Simulation summary

Calculations on Cu₄PbSiS₄Se₂ (space group #8) (biaxial ε_∥ = -3.6%, (001) plane) with r2SCAN+SOC yield a calculated band gap of 0.0 eV.

Calculations on GeP (space group #36) with rev-vdW-DF2 yield a calculated band gap of 0.6 eV. Experiment gives GeP (C2/m) a band gap of 0.9 eV.

Calculations on trirutile-type Li₂TiF₆ (biaxial ε_∥ = +1.6%, (100) plane) with evGW0@r2SCAN yield a calculated band gap of 9.6 eV.

Calculations on ordered In₀.₈₇₅Ga₀.₁₂₅Sb (space group #115) (+0.8% strain applied along the [110] axis) with PBEsol yield a calculated band gap of 0.0 eV.

Calculations on CoPt₂Pd₂ (space group #139) (at 15 gigapascals) with PBEsol+SOC yield a calculated band gap of 0.0 eV.

Calculations on SnSe₂ (space group #15) with r2SCAN0 yield a calculated band gap of 1.7 eV. Experiment gives SnSe2 (CdI2 type, P-3m1) a band gap of 0.97 eV (single crystal, 300 K, indirect, forbidden transitions, optical absorption edge).

With r²SCAN, we obtain for RbMnVF₆ (space group #149) (in the KMnVF₆ lattice) (remark: doubtful: the run may have ended in a false, metastable or unconverged electronic or spin state) a calculated band gap of 0.0 eV.

With AM05, we obtain for Cd3Y4Fe2 (space group P2/m) (spins ferromagnetic) a calculated band gap of 0.0 eV.

With HSE06, we obtain for β-MoSi2 (space group P6222) (-3% uniaxial strain along [0001]) a calculated band gap of 0.5 eV.

Calculations on Cu₂CdSiS₄ (space group #121) with PBEsol yield a calculated band gap of 1.0 eV. Experiment gives Cu2CdSiS4 (orthorhombic, Pmn21) a band gap of 2.45 eV.

With PBE0, we obtain for CaSiF₆ (space group #148) ([0001] axis strained by +2%, remaining dimensions unchanged) a calculated band gap of 10.4 eV.

With MN15, we obtain for Cu2Ga4S6IBr (space group P1) a calculated band gap of 4.1 eV.

Calculations on fluorite-type SnO₂ (space group #225) with PBEsol+D3(BJ) yield a calculated band gap of 0.3 eV. In experiments on SnO2 (phase not stated), the band gap is 3.5 eV (approximate value, undoped n-type).

Calculations on Li₂HgGeS₂Se₂ (space group #42) (biaxial ε_∥ = -1%, (001) plane) with GLLB-SC yield a calculated band gap of 2.3 eV.

With HSEsol, we obtain for Ba₂MnTeO₆ (space group #225) a calculated band gap of 1.8 eV.

With r²SCAN, we obtain for Mo₇Ni (space group #229) a calculated band gap of 0.0 eV.

Calculations on La₂Mn₂Al₂C (space group #12) (moments aligned ferromagnetically) with r²SCAN yield a calculated band gap of 0.0 eV.

Calculations on SrCa4Ag5 (space group P4/mmm) (+1% biaxial strain in the (001) plane, other dimensions held) with r²SCAN yield a calculated band gap of 0.0 eV.

With HSE06, we obtain for HfIrSi (space group P-62m) a calculated band gap of 0.0 eV. When HfIrSi (C37 (Co2Si type), Pnma) is measured, the band gap is 0 eV (a metal, no gap).

Calculations on Sn₇C₇Si₂ (space group #156) with r2SCAN-L yield a calculated band gap of 0.0 eV.

With PBEsol, we obtain for SrCa₂In₂As₄ (space group #1) (Cm atomic arrangement) a calculated band gap of 0.2 eV.

With rev-vdW-DF2, we obtain for CdSe (space group #166) a calculated band gap of 0.6 eV. When CdSe (phase not stated) is measured, the band gap is 1.8 eV (bulk value).

With HSE06+D3(BJ), we obtain for C8H14O4 (space group P1) (-0.5% biaxial strain in the (010) plane) (remark: doubtful: the cell may not be fully relaxed) a calculated band gap of 6.8 eV.

With r2SCANh, we obtain for ordered Mg₀.₅Cd₀.₂₅Zn₀.₂₅S (space group #8) a calculated band gap of 3.3 eV.

With HSE06, we obtain for La₆P₂SbAs₃ (space group #8) (in the Y₆P₂SbAs₃ lattice) a calculated band gap of 0.0 eV.

With PBEsol+DMFT, we obtain for Ti₃Se₄ (space group #12) (shear strain of +3.6% between the [010] and [001] directions) a calculated band gap of 0.0 eV. As measured, unstrained Ti3Se4 (C2/m) has a band gap of 0 eV (metallic, no gap).

Calculations on Sc₂MnTeO₈ (space group #65) (spin polarisation off) with r2SCAN+rVV10 yield a calculated band gap of 0.0 eV.

With GW (G₀W₀@r2SCAN), we obtain for K₃In₂Br₅ (space group #139) (biaxial ε_∥ = -1.2%, (100) plane) a calculated band gap of 3.0 eV.

With HSE06, we obtain for Ag₃PSe₄ (space group #31) (biaxial ε_∥ = +3%, (001) plane) (remark: doubtful: this method may have relaxed the cell to another structure than the given one) a calculated band gap of 1.3 eV.

Calculations on Au₆Ag₅ (space group #71) with PBEsol yield a calculated band gap of 0.0 eV.

Calculations on Sc₄CGa₂ (space group #139) with PBEsol yield a calculated band gap of 0.0 eV.

With HSEsol, we obtain for stibivanite-2M (Sb₂VO₅) (moments aligned ferromagnetically) a calculated band gap of 3.2 eV.